{"compound": "cesium rubidium gadolinium iodide (Cs2RbGdI6)", "space_group": "P31c", "method": "DFT (PBE)", "V/N [Å^3/atom]": 60.5}
{"compound": "strontium cobalt oxide (Sr4Co4O11)", "space_group": "R-3m", "method": "r²SCAN+U", "V/N [Å^3/atom]": 12.8}
{"compound": "CaGa2", "space_group": "I41/amd", "method": "DFT (r2SCAN)", "V/N [Å^3/atom]": 22.5}
{"compound": "lithium manganese copper phosphide (Li5Mn2CuP4)", "space_group": "I-4", "method": "DFT (r2SCAN)", "V/N [Å^3/atom]": 15.5}
{"compound": "potassium vanadium oxide (K3V5O10)", "space_group": "P1", "method": "DFT (PBE)", "V/N [Å^3/atom]": 12.9}
{"compound": "FrCsPdBr4", "space_group": "C2/m", "method": "r²SCAN+rVV10", "V/N [Å^3/atom]": 36.4}
{"compound": "actinium aluminum titanium oxide (Ac2AlTiO6)", "space_group": "I4/mmm", "method": "hybrid DFT (HSE06)", "V/N [Å^3/atom]": 12.1}
{"compound": "Sc2Mg4Cu5Zn3", "space_group": "R-3m", "method": "DFT (r2SCAN)", "V/N [Å^3/atom]": 15.7}
{"compound": "rhodium thorium iodide (RhThI)", "space_group": "P4/nmm", "method": "r²SCAN+rVV10", "V/N [Å^3/atom]": 28.8}
{"compound": "B2 TaRu", "system": "spin polarisation off", "method": "DFT (r2SCAN)", "V/N [Å^3/atom]": 15.7, "experimental value": "TaRu (Pm-3m): volume = 16.19 Å³/atom (diffraction)"}
{"compound": "TiMnAu intermetallic", "space_group": "P4/nmm", "method": "DFT (r2SCAN)", "V/N [Å^3/atom]": 16.2}
{"compound": "NaSnSb", "space_group": "P63mc", "method": "DFT (r2SCAN)", "V/N [Å^3/atom]": 31.9}
{"compound": "iron oxide (FeO)", "space_group": "Fm-3m", "system": "spin polarisation off", "method": "r²SCAN+U", "V/N [Å^3/atom]": 8.7, "experimental value": "FeO (Fm-3m): volume = 10.12 Å³/atom (298 K, diffraction)"}
{"compound": "Cl7 Cs3 F2 Fe2", "space_group": "C2", "method": "r²SCAN+U+rVV10", "V/N [Å^3/atom]": 26.8}
{"compound": "silver nickel iron oxide (Ag4NiFe3O8)", "space_group": "C2/m", "method": "DFT (r2SCAN)", "V/N [Å^3/atom]": 12.1}
{"compound": "chromium boride (Cr2B3)", "space_group": "Cmcm", "method": "DFT (r2SCAN)", "V/N [Å^3/atom]": 8.1, "experimental value": "volume = 8.10 Å³/atom (diffraction)"}